Simulation summary

Within DFT (PBEsol), Ba4Zn2PNAs2 (Pm) (-1.5% biaxial strain in the (001) plane) is found to have a harmonic average of the effective mass of holes over crystal directions of 0.264 m0, a strain energy of 2.916 meV atom⁻¹ and a mean biaxial stress (tension positive) of -1.099 GPa.
ordered Nb$_{0.8}$Ta$_{0.2}$W (P4/mmm) was studied in PET-OMat-S (machine-learned potential), where its heat of formation equals -0.03 eV/atom.
Ti$_6$Ga$_2$Se (Fm$\bar{3}$m) was studied in r2SCAN meta-GGA, where its cell volume per atom equals 17.7 Å³/atom.
strontium pyrotantalate (Cmc2$_1$) was studied in r2SCAN meta-GGA, where its calculated electronic band gap equals 3.43 eV. Experimentally, Sr2Ta2O7 (Cmcm) has a band gap of 4.55 eV (powder).
Within HSE06 hybrid DFT, TiMo$_2$ (P6$_3$/mmc) (fixed TiCr$_2$ cell) is found to have a density of electronic states g(E) within roughly 0.4 eV on either side of the Fermi level of 0.462 states/eV per atom.
ScHfAu4Si2 (Amm2) (-1.6% biaxial strain in the (001) plane) was studied in r2SCAN meta-GGA, where its calculated electronic band gap equals 0.00 eV.
Cu$_6$Sn (R$\bar{3}$m) (+2.25% equibiaxial strain in (10$\bar{1}$0), other strain components zero) was studied in AM05, where its density of electronic states g(E) within roughly 0.2 eV on either side of the Fermi level equals 0.306 states/eV per atom.
IrCuAl$_2$ (Cmme) (-0.8% uniaxial strain parallel to [010]) was studied in DFT (PBEsol), where its density of electronic states g(E) within roughly 0.2 eV on either side of the Fermi level equals 0.084 states/eV per atom, its strain energy equals 0.800 meV atom⁻¹ and its σ (uniaxial, tension positive) equals -2.445 GPa.
TiMnCo$_6$ (P4/mmm) was studied in r2SCAN meta-GGA (remark: doubtful), where its density of electronic states g(E) within roughly 0.2 eV on either side of the Fermi level equals 0.707 states/eV per atom, its spin polarization P close to the Fermi level equals -57.04 % and its maximum local spin moment equals 3.322 μB.
Within DFT (PBEsol), ScNb$_4$ (C2/m) (remark: without LO-TO splitting) is found to have a highest optical phonon frequency at Γ of 208 cm⁻¹.
Within HSE06 hybrid DFT, Sn$_2$PtTe$_6$ (P$\bar{3}$m1) (biaxially strained by -2.4% in the (10$\bar{1}$0) plane) is found to have a calculated electronic band gap of 0.00 eV.
Ba$_2$PdS (R$\bar{3}$m) (fixed Ba$_2$PdSe cell) was studied in M05, where its calculated electronic band gap equals 1.78 eV.
caesium hexafluoromanganate(IV) (P$\bar{3}$m1) (biaxially strained by -1% in the (0001) plane) was studied in DFT-LDA, where its cell volume per atom equals 15.9 Å³/atom.
Zr4C2NO (P2/m) was studied in BEEF-vdW, where its density of electronic states g(E) within roughly 0.4 eV on either side of the Fermi level equals 0.285 states/eV per atom.
IrPt$_5$ (C2/m) (at a pressure of 12 GPa) was studied in HSE06 hybrid DFT, where its density of electronic states g(E) within roughly 0.2 eV on either side of the Fermi level equals 0.984 states/eV per atom.
BaSr3O8 (Fmmm) (-3% uniaxial strain along [001]) was studied in vdW-DF, where its strain energy equals 9.390 meV atom⁻¹ and its σ (uniaxial, tension positive) equals -5.840 GPa.
Within DFT (PBEsol), Co$_4$PtPd$_2$Ni$_3$ (P4mm) (at a pressure of 15 GPa) is found to have a magnetic moment per atom of 0.97 μB/atom.
Within DFT (PBEsol), Ca$_2$BiSbO$_6$ (R$\bar{3}$) is found to have a cell volume per atom of 14.1 Å³/atom.
InGaBi2 (I-42d) was studied in r2SCAN meta-GGA, where its cell length a equals 6.564 Å, its unit-cell edge length c equals 13.05 Å, its mass density equals 7.116 g/cm³, its average distance from each atom to its closest neighbor equals 2.798 Å, its min. Ga–1NN distance equals 2.757 Å and its d$_{max}$ from Ga to its first coordination shell equals 2.757 Å.
Within SevenNet-0 (machine-learned potential), CaH2 (Fm-3m) (started as Pbcn) is found to have a cell volume per atom of 13.2 Å³/atom. In the lab, CaH2 (Pnma) shows a volume of 11.98 Å³/atom (diffraction).
ordered PbSi$_{0.25}$Ge$_{0.75}$ (R3m) was studied in SCAN, where its heat of formation equals 0.31 eV/atom.
Within r2SCAN meta-GGA, Ti$_3$Te$_4$ (R$\bar{3}$) (biaxially strained by -1% in the (0001) plane) is found to have a cell length a of 10.66 Å, a unit-cell edge length c of 12.17 Å, a mass density of 5.437 g/cm³, an average distance from each atom to its closest neighbor of 2.710 Å, a min. Te–1NN distance of 2.706 Å and a d$_{max}$ from Te to its first coordination shell of 2.888 Å.
AlB4N3P2 (R3m) was studied in DFT (PBEsol), where its heat of formation equals -0.59 eV/atom.
Within PET-OMat-S (machine-learned potential), YCoF$_5$ (C2/c) is found to have a G$_H$ of 33.09 GPa, an aggregate Young's modulus Y (VRH) of 88.13 GPa, a Poisson's ratio (Hill) of 0.332, a longitudinal wave velocity of the polycrystalline aggregate of 5.851 km/s, a polycrystalline shear wave velocity of 2.936 km/s and a Θ$_D$ (elastic) of 397.5 K.
Within r2SCAN meta-GGA, LiSb$_3$O$_4$Br$_2$ (Amm2) (biaxially strained by +1% in the (100) plane) is found to have a harmonic average of the effective mass of holes over crystal directions of 0.960 m0, a strain energy of 1.383 meV atom⁻¹ and a mean biaxial stress (tension positive) of 1.218 GPa.
BaMoAsO$_6$ (P$\bar{3}$1c) was studied in DFT (PBEsol), where its density of electronic states g(E) within roughly 0.4 eV on either side of the Fermi level equals 0.197 states/eV per atom, its spin polarization P close to the Fermi level equals 1.93 % and its maximum local spin moment equals 0.097 μB.
Within r2SCAN meta-GGA, LaSO (Cmce) is found to have an effective mass of electrons of 0.67 m0.
Cu2In2SnSb (R3m) was studied in TM (remark: doubtful), where its density of electronic states g(E) within roughly 0.2 eV on either side of the Fermi level equals 0.322 states/eV per atom.
Within HSE06 hybrid DFT, NaSnF$_2$Cl (P2$_1$/m) is found to have a cell length a of 6.301 Å, a b of 3.956 Å, a unit-cell edge length c of 8.050 Å, a mass density of 3.625 g/cm³, an average distance from each atom to its closest neighbor of 2.316 Å and an angle between the a and c axes of the conventional cell of 100.8 degrees.
A free-standing 2D crystal of WMoS$_3$Se (uniaxial strain of +2% in the sheet plane, transverse to the shortest primitive vector) was studied in GFN1-xTB (tight binding), where its effective mass of electrons equals 0.48 m0.
Within OFR2, MnFe4PdNi2 (Pmmm) (remark: doubtful: it includes the strain energy of another functional's geometry) is found to have a heat of formation of 0.05 eV/atom.
Within r2SCAN meta-GGA, Mo$_2$Al$_3$ (I4/mmm) (fixed Fe$_2$Al$_3$ cell) is found to have an average distance from each atom to its closest neighbor of 2.499 Å and an average nearest-neighbor distance at the 8-coordinate Mo site of 2.509 Å.